Pb5SnTe6(010) surface (space group C2/m), 6.8 Å thin film; DFT-PBEsol; theoretical electronic band gap 0.0 eV
Mg2MnSe3 (space group Imm2), (100) surface, 4.2 Å film; DFT-r2SCAN (remark: not the ground state); maximum local spin moment 4.406 Bohr magnetons
Ba2Ag2Sn, thin (010)-oriented layer, slab thickness of about 13 Å, indexed in the ordered cell, Ag atoms nearest the surface replaced with Cu; DFT-HSE06; theoretical electronic band gap 0.0 eV
Al2PAs (space group C2/m); DFT (LDA); mean density of states in a window of roughly ±0.4 eV centred on E_F 0.213 states/eV per atom
Li10N3Br (space group P-6m2), Vac_Li⁰ defect (12-fold site), 28-atom supercell; MS2; theoretical largest gap near E_F 0.683 eV; theoretical energy gap between occupied and unoccupied states 0.303 eV
Ag2Cu7(11-20) surface (space group R-3), 4.6 Å thin film; DFT-r2SCAN (remark: doubtful); mean density of states in a window of roughly ±0.2 eV centred on E_F 0.294 states/eV per atom
BaCuAs (space group P-6m2); DFT-r2SCAN; cell length a 4.312 Å; lattice parameter c 4.660 Å; mass density 6.102 g/cm³; mean nearest-neighbor separation 2.796 Å; avg. distance from Ba to its 12 NNs 3.410 Å
MnCd6 (space group Cmcm); DFT-PBEsol; theoretical electronic band gap 0.0 eV
YMoN3 (space group P21/m), (110) surface, 11.9 Å film; DFT-HSE06; theoretical electronic band gap 2.4 eV
CaPd3Au2(0001) surface (space group R-3m), 14.0 Å thin film; AM05; WF 3.3 eV
Cd5HgO6 (space group C2/m), Zn_Cd defect (site 2 of 3), substituted fraction x = 1/15; DFT-HSE06 (remark: doubtful: the average over energy may be far from the value at the Fermi level itself, and can even change the other way); mean density of states in a window of roughly ±0.4 eV centred on E_F 0.099 states/eV per atom
pyrite-type PdAs2; DFT-r2SCAN; mean density of states in a window of roughly ±0.4 eV centred on E_F 0.227 states/eV per atom
CaLa2Pd3 (space group P4/mmm), Y_La defect, substituted fraction x = 1/8; MVS; mean density of states in a window of roughly ±0.4 eV centred on E_F 0.630 states/eV per atom
PtPd4Ag2Au2 (space group Immm); EAM (force field); volume 16 A^3/atom
bcc In; PET-OMAD-S (machine-learned potential); volume 26 A^3/atom [observed: In (I4/mmm): volume 26.14 Å³/atom (diffraction)]
Li3CeBi2 (space group P-3m1); DFT-HSE06; theoretical electronic band gap 0.2 eV